Formula; Space group; System; Functional; Remark; Calculated band gap [eV]; measured
rock-salt yttrium phosphide; Fm3̄m; -; DFT (PBEsol); -; 0.0; band gap = 1.0 eV
cesium silver indium chloride double perovskite; -; -; SCAN; -; 1.3; -
AuHf₂Ta; P4/mmm; -; HSE06 hybrid DFT; doubtful: it relaxed to a cell whose proportions differ from the given one's by over 8%; 0.0; -
CrIrTa₂; P4/mmm; -; SCAN; -; 0.0; -
tetragonal zirconia; -; -; DD-r²SCANH; -; 6.4; band gap = 5.8 eV (tetragonal)
Be₃S₃Se₂Zn₂; R3m; -; DFT (PBEsol); -; 1.8; -
AsLi₂Na; R3m; in the unit cell of NaLi₂P; HSE06 hybrid DFT; -; 0.9; -
BiCs₂ScTe₄; P2/m; -; DD-r²SCANH; -; 2.3; -
platinum pernitride; Pa3̄; -0.75% uniaxial deformation along [001]; LMBJ; -; 1.8; -
Fe₅Sn; P3̄m1; -; SOGGA11; -; 0.0; -
SrBe2N2; I4/mcm; on the lattice of BaBe2N2; LAK; -; 1.3; -
KLaO₆Ti₂; C2/m; -2% uniaxial deformation along [010]; CAM-B3LYP+SOC; -; 8.2; -
At₂Cs₂Na₂O; I4/mmm; -; HSE06 hybrid DFT; -; 2.4; -
AgPdSc; P6₃/mmc; -; HSE06 hybrid DFT; -; 0.0; -
AsNiTe; Pmn2₁; in the unit cell of NiAsSe; HISS; -; 0.0; -
Ag₂KPSe₄; I4̄2m; in the unit cell of KAg₂PS₄; HSEsol; -; 1.7; -
Nb₂Pd; P4/nmm; -; MS-PBEl; -; 0.0; -
C15 Cr₂Ti; -; ε_biax = -1.5% in the (001) plane; HSE06 hybrid DFT; -; 0.0; -
Al₄NP₂Sb; P3m1; -; HSE06 hybrid DFT; -; 0.0; -
V4CP2N; P-3m1; -; PBEsol+DMFT; -; 0.0; -
LaYGaSi; F-43m; -; HSE12; -; 0.0; -
C2HgN2S2; P21/c; -; GW (G₀W₀@HSE06); -; 5.0; -
Al₂La₂Y; Cmmm; -; HISS; -; 0.0; -
CZr₃; R3̄c; -; SG4; -; 0.0; -
aluminum niobate; I4₁md; -; PBEsol0+SOC; -; 4.5; -
Ag₂NaO₉Ta₃; P3̄m1; -; r²SCAN-L; -; 2.3; -
GeIn₄O₁₄Si₃; R3̄m; -; HLE16; -; 2.6; -
antiperovskite Mg₃NSb; -; ε_biax = -0.8% in the (001) plane; HSE06 hybrid DFT; -; 1.4; Mg3NSb (Pm-3m): smallest direct gap = 1.3 eV (film, 295 K, optical absorption onset)
CoSc₄; P1̄; -; r²SCAN+rVV10; -; 0.0; -
AlGa₂N₃; Imm2; -; revTPSS; -; 2.3; AlGa2N3 (alloy, P63mc): band gap = 4.09 eV (film, photoluminescence peak)
B20 iron monosilicide; -; -; HSEsol; -; 1.4; band gap = 0.05 eV (B20, at low temperature, approximate)
AuNi₂Sn; Cmcm; -; HISS; -; 0.0; -